DD-r2SCANH with spin-orbit coupling run on CdGaF5 (space group C2/c) finished: theoretical bandgap = 9.71 eV
HSE06 hybrid DFT run on ThNF (space group R-3m) finished: theoretical bandgap = 3.29 eV; vs measured: band gap = 3.0 eV (approximate experimental value)
r2SCAN+U run on CaV2O4 (space group P2/c) finished: theoretical bandgap = 1.25 eV; vs measured: CaV2O4 (calcium ferrite type, Pnma): optical gap = 0.07 eV (polycrystal, onset of interband conductivity, optical conductivity)
r2SCAN+rVV10 run on AgBi₃ (space group No. 44) finished: theoretical bandgap = 0.00 eV
r2SCAN meta-GGA run on AlO₃Rh (space group No. 12) finished: theoretical bandgap = 1.79 eV
HSE06 hybrid DFT run on BiLi₃Nd₂O₁₂Te₂ (space group No. 142) (remark: 4f levels left out) finished: theoretical bandgap = 4.54 eV
DFT (PBEsol) run on Sc2GaGeO2 (space group P-4m2) finished: theoretical bandgap = 0.00 eV
DD-r2SCANH with spin-orbit coupling run on Al₃N₄Y (space group No. 186) finished: theoretical bandgap = 4.76 eV
r2SCAN meta-GGA run on FeIrSb5Te (space group C2/m) finished: theoretical bandgap = 0.23 eV
r2SCAN+U run on Tl5V3O12 (space group Ia-3d) finished: theoretical bandgap = 1.44 eV
HSE06 hybrid DFT run on EuO (space group Fm-3m) finished: theoretical bandgap = 0.00 eV; vs measured: band gap = 1.12 eV
HSE06 hybrid DFT run on F₅RbTi (space group No. 74) finished: theoretical bandgap = 6.25 eV
HSE06+D3 run on AlSSi₈ (space group No. 164) finished: theoretical bandgap = 1.13 eV
HSE06 hybrid DFT run on Cs₃F₂O₆ScSi₂ (space group No. 164) finished: theoretical bandgap = 5.98 eV
HSE06 hybrid DFT run on Cs3K3Pd2PtC6 (space group C2) finished: theoretical bandgap = 2.08 eV
HSE06 hybrid DFT run on In₇Sb₃Te₆ (space group No. 22) finished: theoretical bandgap = 0.75 eV